DFT-r2SCAN run on CaMgHf2P4 in P4/mmm finished: density of states within about 0.4 eV of the Fermi energy = 0.233 states/eV per atom
GFN1-xTB (tight binding) run on MoSSe₃W in Cm, monoclinic finished: computed widest band gap in the vicinity of the Fermi level = 1.290 eV, computed ε(lowest unoccupied) − ε(highest occupied) = 1.290 eV
DFT-PBEsol run on Ga₃In₃SSe₂Te₃, freestanding sheet finished: E_f = -0.3 eV atom⁻¹
DFT-r2SCAN run on ordered GaP₀.₅Sb₀.₅ in Pm, monoclinic finished: mean bond length at the Sb site for 4-fold coordination = 2.614 Å
DFT-PBE run on 3C-SiC in F-43m, Al substituting for Si, 1 in 16 (remark: doubtful: it includes the strain energy of another functional's geometry) finished: ΔE_sub = 1.6 eV
DFT (LDA) run on Al₄GaIn₇N₁₂ in P3m1, trigonal, neutral vacant Al site (site 1 of 2), 24-atom cell finished: total spin moment m_s of the cell = 2.969 μB, largest single-site spin moment (m_max) = 0.752 μB
HSE06@PBE run on monoclinic Li₂O₃Zr(010) surface, 4.5 Å film finished: computed lowest direct bandgap = 3.636 eV [expt.: bulk Li2O3Zr (C2/c): smallest direct gap 5.5 eV (powder, UV-vis diffuse reflectance)]
DFT-PBEsol run on Sb₂Se₃, freestanding sheet finished: ionization energy = 5.2 eV